GaSrAs (Pnma), T = 600 K
functional: r2SCAN+rVV10
remark: metallic, and in good metals electrons carry most of the heat; the lattice part leaves out scattering by electrons, so may be too high
lattice thermal conductivity (a): 1.4 W/(m K)
lattice thermal conductivity (b): 2.1 W/(m K)
lattice thermal conductivity (c): 1.2 W/(m K)

La₃Si₂O₈Cl (C2/c), T = 300 K
functional: DFT (r2SCAN)
lattice thermal conductivity: 1.6 W/(m K)
isotopically pure lattice thermal conductivity: 1.6 W/(m K)
lattice thermal conductivity in 100 nm grains: 1.4 W/(m K)
lattice thermal diffusivity: 0.75 mm²/s
isochoric heat capacity: 2.07 MJ/(m³ K)
heat capacity weighted anharmonic linewidth percent of frequency: 4.0

FeB₂O₄ (P1̄), T = 600 K
functional: r2SCAN+U
lattice thermal conductivity (a): 10 W/(m K)
lattice thermal conductivity (b): 5.5 W/(m K)
lattice thermal conductivity (c): 5.4 W/(m K)

Al₂CuAgO₄ (P6̄m2), T = 300 K
functional: DFT (r2SCAN)
lattice thermal conductivity: 40 W/(m K)
isotopically pure lattice thermal conductivity: 41 W/(m K)
lattice thermal conductivity in 100 nm grains: 25 W/(m K)
lattice thermal diffusivity: 14 mm²/s
isochoric heat capacity: 2.85 MJ/(m³ K)
heat capacity weighted anharmonic linewidth percent of frequency: 1.1

Sn₂CdMgP₄ (I4̄), T = 600 K
functional: r2SCAN+rVV10
lattice thermal conductivity: 6.2 W/(m K)
isotopically pure lattice thermal conductivity: 6.3 W/(m K)
lattice thermal conductivity in 100 nm grains: 2.9 W/(m K)
lattice thermal diffusivity: 3.8 mm²/s
isochoric heat capacity: 1.61 MJ/(m³ K)
heat capacity weighted anharmonic linewidth percent of frequency: 1.5

CuMgRhO4 (Imma), at 300 K
functional: DFT (r2SCAN)
lattice thermal conductivity: 21 W/(m K)
isotopically pure lattice thermal conductivity: 21 W/(m K)
lattice thermal conductivity in 100 nm grains: 9.5 W/(m K)
lattice thermal diffusivity: 7.2 mm²/s
isochoric heat capacity: 2.93 MJ/(m³ K)
heat capacity weighted anharmonic linewidth percent of frequency: 1.2

LaPO4 (Cmcm), at 300 K
functional: DFT (r2SCAN)
lattice thermal conductivity: 7.4 W/(m K)
isotopically pure lattice thermal conductivity: 7.5 W/(m K)
lattice thermal conductivity in 100 nm grains: 5.4 W/(m K)
lattice thermal diffusivity: 3.7 mm²/s
isochoric heat capacity: 2.02 MJ/(m³ K)
heat capacity weighted anharmonic linewidth percent of frequency: 1.6
observed: LaPO4 (P21/c): thermal conductivity = 3.61 W/(m K) (polycrystal, 298 K, from thermal diffusivity)

Ba2Mg2CuP3 (P63/mmc), at 600 K
functional: DFT (r2SCAN)
lattice thermal conductivity (a): 1.5 W/(m K)
lattice thermal conductivity (b): 1.5 W/(m K)
lattice thermal conductivity (c): 1.2 W/(m K)